Task: estimate the PBEsol on HSE06 bands + SOC result for tin platinum sulfide (SnPtS₄) [No. 164] (at 2 GPa).
Answer: directionally averaged electron mobility at 300 K 178.8 cm2/V·s, electron mobility in the ab plane at 300 K 184.2 cm2/V·s, electron mobility parallel to c at 300 K 168.1 cm2/V·s, hole mobility μ_h at 300 K (averaged over directions) 30.09 cm2/V·s and mobility of holes parallel to the basal plane at T = 300 K 19.30 cm2/V·s

Q: What does G0W0+BSE give for scheelite-type BaWO₄?
A: The binding energy of the first direct exciton is 2.322 eV, the E_opt (first bright exciton) is 5.250 eV and the refractive index at 589 nm including excitonic effects is 1.828.
Experimentally, BaWO4 (I41/a) has a refractive index of 1.84.

Q: What does r2SCAN give for MgCd2WO6 [R3] (at 7.5 GPa)?
A: The lowest ω_opt(Γ) (< 0 if imaginary) is 28.53 cm^-1, the average high-frequency dielectric constant is 4.954, the mean long-wavelength refractive index is 2.226 and the extraordinary minus ordinary refractive index is -0.033.

Task: estimate the LDA result for LiLa₂AuO₂Se₂ [No. 115].
Answer: elastic modulus C13 58.61 GPa, elastic modulus C33 95.36 GPa, elastic modulus C44 29.94 GPa, Poisson's ratio (Hill) 0.307, polycrystalline longitudinal elastic wave velocity v_l 4.117 km/s and shear sound speed (polycrystalline) 2.173 km/s

Q: What does PBEsol give for bismuth gallium fluoride (BiGaF₆) [No. 148] (-1% (11-20) biaxial strain)?
A: The lowest ω_opt(Γ) (< 0 if imaginary) is 106.0 cm^-1.

Q: What does HSE06 give for Pb₂SSe [No. 141] (at 2 GPa)?
A: The computed minimum direct band gap is 0.661 eV.
Experiment gives PbS0.5Se0.5 (alloy, Fm-3m) at ambient pressure a band gap of 0.33 eV (300 K).

Q: What does PBEsol give for zinc-blende AlN (-3% (001) biaxial strain)?
A: The strain energy per atom is 17.79 meV/atom and the average in-plane normal stress (+ tensile, − compressive) is -9.395 GPa.

Q: What does optB86b-vdW give for Zn₂SiO₄ [No. 55]?
A: The directional harmonic mean hole mass ⟨1/m_h*⟩⁻¹ is 1.169 mₑ.

Q: What does MN12-SX give for BaBiSbO₆ [No. 149] (lattice parameters set to BaBiAsO₆ values)?
A: The computed minimum direct band gap is 4.024 eV.

Task: estimate the HSE06 result for Sr2Mg3O5 [Immm] (+1.6% uniaxial strain along [001]).
Answer: computed minimum direct band gap 3.327 eV, strain energy per atom 1.906 meV/atom and σ_uniaxial (tensile > 0) 2.908 GPa

Task: estimate the MACE-MPA-0 (machine-learned potential) result for copper oxide (Cu₂O) [No. 225] (remark: without LO-TO splitting).
Answer: highest phonon wavenumber at q = 0 (without LO–TO splitting) 116 cm^-1
Measurements on Cu2O (cuprite, Pn-3m) find a highest zone-centre phonon of 605 cm⁻¹ (single crystal, infrared reflectance with Kramers-Kronig transformation).

Task: estimate the PBEsol+SOC result for K₃Ag₃Bi₂ intermetallic [No. 166] (remark: doubtful: it includes the strain energy of another functional's geometry).
Answer: formation energy -0.22 eV/atom

Q: What does PBEsol give for KYTe2 [P-3m1]?
A: The V/N is 34.6 Å3/atom.

Q: What does HISS give for Sr2MgN6C6O6 [R-3]?
A: The computed electronic band gap is 6.53 eV.

Q: What does PET-OMat-S (machine-learned potential) give for tantalum aluminum boride (Ta₂AlB) [No. 194]?
A: The formation energy is -0.45 eV/atom.

Task: estimate the r2SCAN result for NiGaSn intermetallic [No. 216].
Answer: computed electronic band gap 0.00 eV

Task: estimate the HSE06 result for Ag₂GaBO₄ [No. 82] (-0.75% (001) biaxial strain).
Answer: strain perpendicular to the (001) plane 1.163 %

Q: What does r2SCAN give for zirconium tantalum vanadium germanide (ZrTaV₂Ge₂) [No. 99]?
A: The mass per unit volume is 9.016 g/cm³, the nearest-neighbor distance averaged over all atoms is 2.612 Å, the lattice parameter along the a axis is 3.643 Å, the lattice parameter c is 7.208 Å and the avg. NN distance at the Zr site (5 neighbors) is 2.714 Å.

Q: What does HISS give for iron hafnium silicide (Fe₄HfSi₃) [No. 123]?
A: The elastic modulus C44 is 152.7 GPa, the Poisson's ratio (Hill) is 0.240, the polycrystalline longitudinal elastic wave velocity v_l is 7.493 km/s, the shear sound speed (polycrystalline) is 4.381 km/s and the elastic Debye temperature θ_D is 649.6 K.

Task: estimate the r²SCAN+D3(BJ) result for AgAuGe₂Se₂S₄ [No. 8].
Answer: DOS near E_F (about ±0.4 eV) 0.398 states/eV per atom, G_Hill 11.45 GPa, Young's modulus (Voigt–Reuss–Hill average) 29.65 GPa, ω_max(Γ) of the simulation cell 428.2 cm^-1 and Poisson's ratio (Hill) 0.295

Q: What does r2SCAN give for potassium thallium sulfide (KTlS₃) [No. 36]?
A: The lattice parameter along the a axis is 7.236 Å, the lattice parameter b is 10.20 Å, the lattice parameter c is 7.322 Å, the mass per unit volume is 4.174 g/cm³, the nearest-neighbor distance averaged over all atoms is 2.515 Å and the shortest K nearest-neighbour distance is 3.144 Å.

Task: estimate the r²SCAN+SOC result for TiSi2-type TiGe₂ (+0.5% (001) biaxial strain).
Answer: DOS near E_F (about ±0.2 eV) 0.332 states/eV per atom, strain energy per atom 0.534 meV/atom and average in-plane normal stress (+ tensile, − compressive) 1.136 GPa

Task: estimate the rigid-ion Morse (force field) result for barium copper oxide (BaCu₂O₂) [No. 141] (shear strain of +3% between the [100] and [001] directions).
Answer: strain energy per atom 0.679 meV/atom and σ_shear 0.451 GPa

Task: estimate the PBEsol result for WNb₂Mo₅ intermetallic [No. 139] (remark: without LO-TO splitting).
Answer: highest phonon wavenumber at q = 0 (without LO–TO splitting) 278 cm^-1